[DFT-PBEsol] cubic CsCaBr₃: V/N = 35.8 A^3/atom
[TPSS] PtS (space group P42/mmc), at 5 GPa: V/N = 18.2 A^3/atom [experiment: PtS (P42/mmc) at ambient pressure: volume = 18.36 Å³/atom (diffraction)]